DFT results

At the SOGGA level, C22H24S2 [P-1] (at 1.5 GPa) (remark: doubtful) shows a m_e* of 4.46 m0. At the DFT (LDA) level, La [I4/mmm, No. 139] shows a calculated E_gap of 0.0 eV. In experiments on La (fcc, Fm-3m), the band gap is 0 eV (a metal, no gap). At the DFT (r2SCAN) level, Ca2Pt2Zn [Immm, No. 71] shows a Debye temperature from elastic constants of 253.2 K. According to MS-PBEl, Cr3Ni [Pm-3n, No. 223] has a V/N of 11 Å^3/atom. According to hybrid DFT (HSE06), ordered PbSe0.5S0.5 [P4/mmm, No. 123] (+1.5% shear strain between [001] and [110]) has a calculated lowest direct bandgap of 0.671 eV, an E_strain of 0.394 meV atom⁻¹ and a σ_shear of 0.300 GPa. In the lab, unstrained PbSe0.5S0.5 (alloy, Fm-3m) shows a band gap of 0.33 eV (300 K). At the DFT (PBEsol) level, CsNa2PO4 [I-42m] shows a V/N of 16 Å^3/atom. According to hybrid DFT (HSE06), ordered LaGe0.25Si0.75 [Pmm2, No. 25] has a density of states within about 0.2 eV of the Fermi energy of 0.671 states/eV per atom. According to DFT (r2SCAN), Hf4NbN4 [I4/m, No. 87] (at 5 GPa) has a V/N of 12 Å^3/atom. According to SevenNet-l3i5 (machine-learned potential), CuNi [Pmma, No. 51] (on the lattice of CuPt) has a modulus of rigidity (Hill average) of 30.10 GPa, an E_Hill of 76.43 GPa, a VRH Poisson's ratio of 0.269, a polycrystalline longitudinal sound velocity of 3.604 km s⁻¹, a transverse acoustic velocity v_T in polycrystalline form of 2.025 km s⁻¹ and a Debye temperature from elastic constants of 279.5 K. In experiments on Cu0.5Ni0.5 (alloy, Fm-3m), the Young's modulus is 200 GPa (film, homogeneous annealed foil, (111) texture, in-plane, microtensile test). At the PBE0 level, P [R-3m, No. 166] (-1.2% uniaxial strain along [0001]) shows a calculated E_gap of 4.3 eV. In experiments on unstrained P (black phosphorus (orthorhombic), Cmce), the band gap is 0.33 eV (4.4 K, scanning tunneling spectroscopy). According to optPBE-vdW, C6H21GaN3P [Cc, No. 9] has a V/N of 9 Å^3/atom. According to DFT (PBE), NdCoB4 [Pbam, No. 55] has a formation energy from the elements of -0.4 eV/atom. At the hybrid DFT (HSE06) level, Pt3ZrO [Pm-3m, No. 221] shows a V/N of 16 Å^3/atom. At the DFT (r2SCAN) level, Zr6VSb2 [P-62m, No. 189] shows a mass per unit volume of 7.107 g/cm3, an average nearest-neighbor distance of 2.859 angstrom, a unit-cell edge length a of 7.765 angstrom, a lattice parameter c of 3.767 angstrom and a mean distance between the vanadium site and the 6 closest atoms of 2.660 angstrom. At the rev-vdW-DF2 level, Ni4IrPdGe2 [P-4m2, No. 115] shows a density of states within about 0.2 eV of the Fermi energy of 0.974 states/eV per atom. At the r²SCAN+rVV10 level, ordered TaAlOBr0.5Cl3.5 [P1, No. 1] (on the lattice of Ta2Ga2O2BrCl7) shows an average nearest-neighbor distance of 2.266 angstrom and an average first-shell bond length around the Al site of 2.997 angstrom.